Gd3ScTa12O36 [Cm]
functional: DFT-r2SCAN
formation energy: -3.27 eV per atom

Th4Si3S(100) [I4/mmm]
functional: DFT-r2SCAN
work function: 3.39 eV

tetragonal copper chromite [I41/amd], ion: O, by: vacancy, directions: 3
functional: a search for hops corrected in HSE06 (with a learned potential, which alone relaxed some or all structures)
migration barrier for O by vacancies in all three directions, by HSE06: 1.52 eV

Cd4BeSe5 [I-4]
functional: r2SCAN+rVV10, without spin-orbit coupling, over all directions
electron effective mass: 0.14 electron masses

Tb2MgGa2 [P4/mbm]
functional: DFT-r2SCAN
shear modulus: 42 GPa
Young's modulus: 104 GPa

Y3Ni4As4 [Immm]
functional: DFT-r2SCAN
volume: 17.1 Å³ per atom

Pr3Ru2Ge2 [Pbcm]
functional: DFT-r2SCAN
shear modulus: 36 GPa
Young's modulus: 97 GPa

BiIn4Te3(100) [I4/mmm]
functional: RPBE
work function: 4.34 eV

Zr6O2N [Pnnm], Cl(i) defect
functional: DFT-r2SCAN
remark: with one O atom pushed out of its site, with the framework broken
binding energy of one added Cl atom: 0.59 eV

AlZr3N2 [P63/mmc]
functional: DFT-r2SCAN
lowest plasma frequency of any direction: 2.50 eV
highest plasma frequency of any direction: 2.81 eV
plasma frequency along a: 2.81 eV
plasma frequency along b: 2.81 eV
plasma frequency along c: 2.50 eV
root-mean-square Fermi velocity: 3.31 10⁵ m/s

Ca16Mg7WBi16 [P1]
functional: r2SCAN+rVV10
magnetic moment: 0.00 μB per atom

Hf5Ge3(10-10) [P63/mcm]
functional: DFT-r2SCAN
remark: on (10−10), next to Hf
barrier to splitting gaseous CH4 in r2SCAN: 0.241 eV
barrier to splitting adsorbed CH4 in r2SCAN: 0.38 eV
transition-state energy for splitting CH4 in r2SCAN: 0.24 eV
energy of CH4's fragments side by side in r2SCAN: -0.70 eV

ErSb24As7S48 [Cm]
functional: r2SCAN+rVV10
bulk modulus: 27 GPa

Ga5As3Se3 [Pmm2], V(Se)⁰ defect
functional: DFT-r2SCAN
change of the net moment by a vacancy: 0.00 μB

Gd(CN2)F [Cmcm]
functional: an estimate of Ce³⁺'s light (PBEsol ΔSCF and a learned potential's force constants, scaled to measurement)
estimated energy of Ce³⁺'s 5d-4f emission: 2.97 eV

In32CP31 [P-43m]
functional: r2SCAN+rVV10
formation energy: -0.30 eV per atom